In experiments on GeSe (Pnma), the bulk modulus is 37.9 GPa. At the PBEsol level, rock-salt GeSe (Fm-3m) shows a bulk elastic modulus of 65 GPa.
At the PBEsol level, Cd3HgS4 (P-43m, #215) (using the Cd3HgSe4 cell parameters) shows a bulk elastic modulus of 32 GPa.
At the MACE-MPA-0 (machine-learned potential) level, BaK2S2 (P-3m1, #164) shows a bulk elastic modulus of 24 GPa.
At the PET-OMAD-S (machine-learned potential) level, Sn2SiGe3 (Cm) shows a bulk elastic modulus of 56 GPa.
Experiment gives ZrN (Fm-3m) a bulk modulus of 248 GPa. At the PBEsol level, rock-salt zirconium mononitride shows a bulk elastic modulus of 270 GPa.
Experiment gives ZrO2 (phase not stated) a bulk modulus of 212 GPa. At the PET-OMat-S (machine-learned potential) level, tetragonal zirconium oxide shows a bulk elastic modulus of 169 GPa.
According to PET-OMat-S (machine-learned potential), PtPdSi2 (Cc, #9) has a bulk elastic modulus of 159 GPa.
At the PBEsol level, cubic trilithium bismuthide shows a bulk elastic modulus of 30 GPa.
At the SevenNet-l3i5 (machine-learned potential) level, Mg2SnGeO6 (R3, #146) shows a bulk elastic modulus of 169 GPa.
In the lab, LiCl (phase not stated) shows a bulk modulus of 31.5 GPa (295 K, cubic, from single-crystal elastic constants). According to PBE+D3(BJ), lithium chloride (P63mc, #186) has a bulk elastic modulus of 27 GPa.
According to PET-MAD-S 1.6 (machine-learned potential), SnGe5N8 (I-4, #82) has a bulk elastic modulus of 187 GPa.
According to MACE-MPA-0 (machine-learned potential), MoAs (I41md) has a bulk elastic modulus of 170 GPa.